DFT results

Calculations on SnAuAg<sub>7</sub> (Imm2, #44) with HSE12s yield a density of states within about 0.4 eV of the Fermi level of 0.230 states/eV per atom and an energy of mixing from Au8Sn and Ag8Sn in the I4/mmm structure of -18.64 meV/atom.
With HSE, we obtain for RbHS (P21/m) a calculated widest gap near the Fermi level of 4.341 eV and a calculated gap between filled and empty levels of 4.341 eV.
With PBEsol+D3(BJ), we obtain for AgTeCl<sub>2</sub>F<sub>4</sub> (I4/mmm, #139) (remark: doubtful: it includes the strain energy of another functional's geometry) an energy of mixing from AgTeF6 and AgTeCl6 in the Fm-3m structure of -7.910 meV/atom.
With GGA-PBEsol, we obtain for the (001) surface of Co8Cu (I4/mmm) (5.2 Å film) (remark: doubtful) a spin polarisation near the Fermi level of -77.72 %.
With r²SCAN, we obtain for the Va<sub>Cl</sub>[0] defect (site 2 of 2) in IrCs<sub>2</sub>FCl<sub>5</sub> (I4mm, #107) (36-atom supercell, referenced to the pure elements) a formation energy of 1.78 eV.
With r2SCAN+D3(BJ), we obtain for the (11-20) surface of BaAuO2 (P63/mmc) (6.3 Å film) (remark: doubtful: a missing or small moment may come from starting with too little spin, or none) a density of states within about 0.2 eV of the Fermi level of 1.691 states/eV per atom.
Calculations on the (10-10) surface of Co2AuCuSn4 (P-3m1) (10.5 Å film) with HSE (remark: doubtful: it includes the strain energy of another functional's geometry) yield a surface energy of 1.11 J/m².
With vdW-DF2, we obtain for the (010) surface of Pb<sub>6</sub>S<sub>2</sub>SeTe<sub>3</sub> (C2/m, #12) (19.7 Å slab) an ionization energy of 4.91 eV.
With r²SCAN, we obtain for a (110) film of CrMo (thickness ~10 Å, Fe replacing the outermost Cr atoms) (remark: doubtful) a largest spin moment on one atom of 2.639 μB.
Calculations on the (100) surface of CuNb2O6 (P-1) (14.6 Å film) with HSE (remark: not the ground state) yield an electron affinity of 4.15 eV.
With r²SCAN, we obtain for the (0001) surface of Pt<sub>3</sub>W (P6<sub>3</sub>/mmc, #194) (9.2 Å slab) a mean distance to the nearest neighbour of 2.686 Å, a distance between the film's outermost nuclei of 6.929 Å and a shortest distance between two atoms of 2.670 Å.
With GGA-PBEsol, we obtain for the Ag<sub>In</sub> defect in In<sub>3</sub>Pd<sub>3</sub>Mg (R-3m, #166) (1/12 substitution) (remark: doubtful) a substitution energy of 0.41 eV.
Calculations on the (100) surface of NiLa<sub>5</sub>Te<sub>2</sub> (Pbam, #55) (12.1 Å slab) with HSE yield a calculated band gap of 0.00 eV.
With r²SCAN, we obtain for the (010) surface of Bi<sub>3</sub>AsSe<sub>3</sub> (P2<sub>1</sub>/m, #11) (6.3 Å slab) an ionization energy of 4.85 eV.
Calculations on the (010) surface of NiPt<sub>5</sub>GeSi<sub>2</sub> (Amm2, #38) (11.5 Å slab) with GGA-PBEsol yield a surface energy of 1.74 J/m².
With HSEsol, we obtain for the (001) surface of RuNbP (Pnma, #62) (10.7 Å slab) a density of states within about 0.2 eV of the Fermi level of 0.356 states/eV per atom.
With HSE, we obtain for the Va<sub>Ca</sub>[0] defect (site 3 of 3) in MgCa<sub>5</sub> (P4/mmm, #123) (24 atoms/cell) a density of states within about 0.4 eV of the Fermi level of 0.871 states/eV per atom.
In experiments on ScB2 (P6/mmm), the volume is 10.08 Å³/atom (diffraction). With GGA-PBEsol, we obtain for AlB2-type ScB2 (P6/mmm) a volume of 9.8 Å³ per atom.
Calculations on the Au<sub>Si</sub> defect in Zn<sub>2</sub>SiO<sub>4</sub>-V (1/4 substitution) with r2SCAN+rVV10 (remark: doubtful: it includes the strain energy of another functional's geometry) yield a substitution energy of 11.43 eV.
Experiment gives bulk KBiS2 (alloy, Fm-3m) a band gap of 1.23 eV (diffuse reflectance). Calculations on the (10-10) surface of KBiS2 (P-3m1) (10.5 Å film) with HSE yield a calculated smallest direct gap of 2.526 eV.
Calculations on a substitutional K impurity at the Rb site in RbICl (P-1) (1/10 substitution) with DD-r2SCANH yield a calculated widest gap near the Fermi level of 4.319 eV and a calculated gap between filled and empty levels of 4.319 eV.
Calculations on the (100) surface of HgC<sub>4</sub>N<sub>2</sub>H<sub>4</sub>Br<sub>2</sub> (C2/m, #12) (11.9 Å slab) with MS2 yield an electron affinity of 3.63 eV.
Calculations on Pd<sub>3</sub>Ti<sub>2</sub> (C2/m, #12) with GGA-PBEsol yield a density of states within about 0.4 eV of the Fermi level of 0.920 states/eV per atom.
With GGA-PBEsol, we obtain for alpha-WB (I41/amd) a density of states within about 0.4 eV of the Fermi level of 0.309 states/eV per atom.